compound; space group; method; remark; ΔHf [eV atom⁻¹]; experiment
Al3Ir3Zr2HfMg3; Imm2; vdW-DF3-opt1; -; -0.65; -
GaAl3N2P2; Cmm2; PET-OMat-S (machine-learned potential); -; -0.64; -
calcium cadmium arsenide Ca4CdAs; P4/mmm; DFT-PBEsol; -; -0.53; -
hafnium ruthenium nitride Hf3RuN4; Cmmm; DFT-HSE06; doubtful: the cell's symmetry or starting geometry may have kept it from a lower structure; -1.20; -
AgInGa4Te4Se4; P-42m; DFT-r2SCAN; -; -0.48; -
AuIn intermetallic; P63/mmc; WC; -; -0.17; AuIn (phase not stated): formation enthalpy -10.8 kcal/mol (298.15 K)
lanthanum zinc palladium oxide La2ZnPdO6; R-3; DFT-HSE06; -; -2.23; -
MoCo3 intermetallic; Pm-3m; DFT-r2SCAN; -; 0.17; MoCo3 (P63/mmc): formation enthalpy -21.2 kJ/mol (298 K, solid-electrolyte emf data)